First-principles data

1. Na₃Pt₂AuPb₃ [P6̄2m, no. 189], spin-unpolarized: DFT-r2SCAN calculated electronic band gap 0.0 eV
2. Mg₂ZnWO₆ [R3, no. 146]: r2SCANh calculated electronic band gap 4.3 eV
3. Ba2PbI3F3 [P4/nmm]: DFT-HSE06 calculated electronic band gap 2.9 eV
4. ScVO₄ [P2/c, no. 13]: DFT-r2SCAN calculated electronic band gap 2.2 eV; vs observed: ScVO4 (I41/amd): optical gap = 3.49 eV (77 K, lowest band of the luminescence excitation spectrum)
5. NaSnP [P63mc]: DFT-HSE06 calculated electronic band gap 1.1 eV; vs observed: band gap = 0.95 eV (powder, diffuse reflectance)
6. LiInSi₂O₆ clinopyroxene: DFT-HSE06 calculated electronic band gap 5.7 eV
7. CsBe₂H₃Cl₂ [P321, no. 150]: r2SCAN+rVV10 calculated electronic band gap 4.9 eV
8. RbFeCl4 [P21/m]: r2SCAN+U+rVV10 calculated electronic band gap 2.8 eV
9. Li₃N [P6/mmm, no. 191]: DFT-HSE06 calculated electronic band gap 2.0 eV; vs observed: band gap = 2.2 eV (300 K)
10. NaBeAs [F4̄3m, no. 216]: HSEsol calculated electronic band gap 2.3 eV
11. HgZn2Cl6 [C2/m]: an optimally tuned hybrid with spin-orbit coupling calculated electronic band gap 5.8 eV
12. CsRbPdI₄ [I4̄m2, no. 119]: DFT-HSE06 calculated electronic band gap 1.9 eV
13. Li3AlS3 [P1]: DFT-HSE06 calculated electronic band gap 5.0 eV
14. BiCdS₂Br [C2/m, no. 12]: DFT-r2SCAN calculated electronic band gap 2.1 eV
15. Li₄Sn [Fm3̄m, no. 225]: DFT-r2SCAN calculated electronic band gap 1.3 eV
16. Ta9Te4 [R-3m]: r2SCAN+rVV10 calculated electronic band gap 0.0 eV
17. Li₂ZnB₂O₅ [P2₁, no. 4]: DFT-HSE06 calculated electronic band gap 6.5 eV
18. LiNiAl₂ [Fm3̄m, no. 225]: DFT-r2SCAN calculated electronic band gap 0.0 eV
19. Be3Sc2F12 [Pbcn]: PBE0 calculated electronic band gap 10.2 eV
20. LiCu3TiS4 [P-43m]: DFT-HSE06 calculated electronic band gap 2.6 eV; vs observed: band gap = 2.23 eV (powder, diffuse reflectance)
21. TlNiCl3 [Pm-3m]: HSE06+D3 calculated electronic band gap 3.1 eV
22. Hg₄OF₂ [Cc, no. 9]: DFT-HSE06 calculated electronic band gap 2.0 eV
23. Lu₃TaO₄N₂ [P1, no. 1]: DFT-HSE06 calculated electronic band gap 4.4 eV
24. TlSnI₃ [Cmcm, no. 63]: DFT-HSE06 calculated electronic band gap 2.0 eV
25. Li₃ScCl₆ [C2/m, no. 12]: DFT-r2SCAN calculated electronic band gap 4.3 eV
26. OsInGa₂ [P4₂/mnm, no. 136]: DFT-HSE06 calculated electronic band gap 0.3 eV
27. Mo₄N₃ [I4/mmm, no. 139], spin-unpolarized: DFT-r2SCAN calculated electronic band gap 0.0 eV
28. Cs₂LiAsO₄ [Cmc2₁, no. 36]: DD-r2SCANH with spin-orbit coupling calculated electronic band gap 8.0 eV
29. Ba₂SbCl [R3̄m, no. 166]: r2SCAN+rVV10 calculated electronic band gap 1.1 eV
30. Cl₂O₃ [P2₁, no. 4], start: r²SCAN: GW (G0W0 from r2SCAN) calculated electronic band gap 4.9 eV
31. CuFeO(PO₄) [Pnma, no. 62]: r2SCANh calculated electronic band gap 2.9 eV
32. TlAl₃Te₅ [P2₁, no. 4]: DFT-HSE06 calculated electronic band gap 1.6 eV